Calculated properties

Compound, Space group, System, observed, Method, Volume [Å³ per atom]
InPt₂Zn, Pmm2, -0.5% biaxial strain in the (010) plane, -, MACE-MPA-0 (machine-learned potential), 16.4
LaGeAl, P6̄m2, -, LaGeAl (I41md): volume 23.23 Å³/atom (diffraction), vdW-DF3-opt1, 23.0
Al₃Ga₂As₅, Cm, -1.6% uniaxial strain along [100], -, GFN1-xTB (tight binding), 22.4
Ti4AuC2S, P-6m2, -, -, LDA, 12.6
PtRbCsH₂, R3m, -, -, LDA, 27.1
AlAuSc₂, P4/mmm, -, -, PBEsol, 19.1
MnBaO₂, Cmcm, -, -, HSE06, 17.0
NbHfC₂, R3m, -, -, PBEsol, 11.9
HgSiPH, P3m1, -, -, rev-vdW-DF2, 21.3
AlCuMo, Fmmm, -, -, HSE06, 14.2
GaIrCaSi, R3m, -, -, PBEsol, 19.3
CaTl2Te4, Cccm, -, -, PBEsol, 33.4
Ag₃Ni, Pm3̄m, -, -, HSE12s, 15.9
γ-nitrogen (N), -, at 3 GPa, -, PBEsol+D3(BJ), 14.5
TaZr₃C₄, Cmmm, -, -, optB88-vdW, 12.6
GaIn₄As₅, R3m, -, -, r2SCAN, 27.4
TaZrTiSe₆, P3m1, -, -, LDA, 21.1
AlCd₈, I4/mmm, -, -, PBEsol, 20.6
MgHg₃S₂Se₂, Cmm2, -, -, B1WC, 26.1
Sn₃PbSe₄, Cmmm, -, -, r2SCAN, 27.7
Bi3ScSe3Te3, R3m, -, -, optPBE-vdW, 32.2
AlCo₂Mn, Fm3̄m, +0.8% biaxial strain in the (001) plane, -, PBEsol, 11.2
Cu₂PtNiSr₄P₄, Imm2, -, -, r2SCAN, 20.8
InCo₂Mg, Fm3̄m, -, -, r2SCAN, 13.9
SbNO, Cc, -, -, PBE0, 20.8
YAl2S3, P-3m1, -, -, PBEsol, 17.5
PbSn₂Ir₃, R32, -, -, r²SCAN+SOC, 20.0
RhBr₃ (rhodium(III) bromide), C2/m, at 4 GPa, -, PET-MAD-S 1.6+D3(BJ) (machine-learned potential), 23.2
InGeO₃, P3̄1m, -, -, PBEsol, 14.6
MgYAu2Cd2, P-3m1, -, -, HSE12, 21.4
Hg₂Cd₃STe₄, R3m, -, -, PET-OMAD-S+D3(BJ) (machine-learned potential), 31.2
NaNO₃ (sodium nitrate), Pmmn, -, NaNO3 (R-3c): volume 12.69 Å³/atom (diffraction), r2SCAN, 11.5